[PET-OMat-S (machine-learned potential)] RbYMo₂O₆ (P4/mmm): B_0 = 155 GPa
[GFN1-xTB (tight binding)] PtS₂ (platinum disulphide) (P3̄m1) (remark: without LO-TO splitting): top zone-centre optical mode = 256 cm^-1; vs experimental value: PtS2 (P-3m1): highest zone-centre phonon 343 cm⁻¹ (film, Raman)
[SevenNet-l3i5 (machine-learned potential)] TaNbVN₃ (P3m1), at 4 gigapascals: volume = 10 Å³ per atom
[DFT (PBE)] Y2In3BN6 (Cm) (remark: doubtful): m_h* (harmonic average over directions) = 1.320 m0
[DFT (PBEsol)] WRu₆ (I4/mmm): volume = 14 Å³ per atom
[PET-MAD-S 1.6 (machine-learned potential)] TaVW2 (Pmmm): volume = 16 Å³ per atom
[WC] TiTaAl₂ (Pmmm): density of states within about 0.2 eV of the Fermi energy = 0.649 states/eV per atom, mean magnitude of the group velocity on the Fermi surface = 4.108 10⁵ m/s
[HSE06@PBE] MgCdZn₂O₄ (Amm2), +1.6% [010] uniaxial strain: computed band-gap energy = 2.3 eV